Task: estimate the LDA result for ordered W0.25Mo0.75Te2 (P-6m2, No. 187) (remark: doubtful: it includes the strain energy of another functional's geometry).
Answer: formation energy per atom -0.19 eV atom⁻¹

Q: What does r²SCAN+D4 give for ordered Mg0.2Hg0.8S (I-4, No. 82)?
A: The computed band gap Eg is 0.57 eV.

Q: What does PBEsol give for a sheet of ZrSnS4 (+1.6% in-plane uniaxial strain perpendicular to the shortest lattice vector) (remark: without LO-TO splitting)?
A: The highest phonon wavenumber at q = 0 (without LO–TO splitting) is 343 cm^-1.

Q: What does PBE give for CaCd2As2 (P-3m1, No. 164) (under biaxial strain of -0.5% in the (0001) plane)?
A: The cell volume per atom is 24.6 A^3/atom.
As measured, unstrained CaCd2As2 (P-3m1) has a volume of 23.99 Å³/atom (diffraction).

Task: estimate the PBE result for Cr3B2Ge (P6_3/mmc, No. 194).
Answer: cell volume per atom 10.7 A^3/atom

Task: estimate the PBE+D3(BJ) result for WMoSe2Te2 (P3m1, No. 156) (under biaxial strain of +0.75% in the (0001) plane).
Answer: cell volume per atom 22.1 A^3/atom

Task: estimate the PBEsol result for Fe2Co3Au3 (P4mm, No. 99).
Answer: cell volume per atom 13.3 A^3/atom

Task: estimate the PBEsol result for Re2Co4TlGa (R-3m) (on the lattice of Mn2Co4TlGa).
Answer: magnetic moment 0.39 μB per atom

Task: estimate the GLLB-SC result for Hf2SSe3 (P3m1).
Answer: mh* (harmonic average over directions) 0.296 m₀

Task: estimate the rSCAN result for Co5Pt3Pd2 (P2/m, No. 10) (FM ordering).
Answer: density of states within about 0.4 eV of the Fermi energy 0.880 states/eV per atom, spin polarization near the Fermi level -65.76 % and maximum local spin moment 2.113 μB

Q: What does PBE give for PbGe (P6_3mc, No. 186)?
A: The bulk modulus B is 37 GPa.

Q: What does PET-OMat-S (machine-learned potential) give for ordered In0.75Ga0.25N (Pm, No. 6)?
A: The bulk modulus B is 127 GPa.

Q: What does revPBE give for Sr2CuCrO4 (P4/mmm) (remark: not the ground state)?
A: The density of states within about 0.2 eV of the Fermi energy is 0.318 states/eV per atom, the spin polarization near the Fermi level is 72.65 % and the maximum local spin moment is 2.612 μB.

Q: What does PBE give for Ni2InSb (Pmma, No. 51) (under uniaxial strain of +2% in the [001] direction)?
A: The computed band gap Eg is 0.00 eV.

Q: What does r2SCAN give for Zr3GeO8 (P4/mmm, No. 123)?
A: The formation energy per atom is -2.97 eV atom⁻¹.

Q: What does PBEsol give for MgY2GeO6 (P4/mmm, No. 123)?
A: The me* is 0.54 m₀.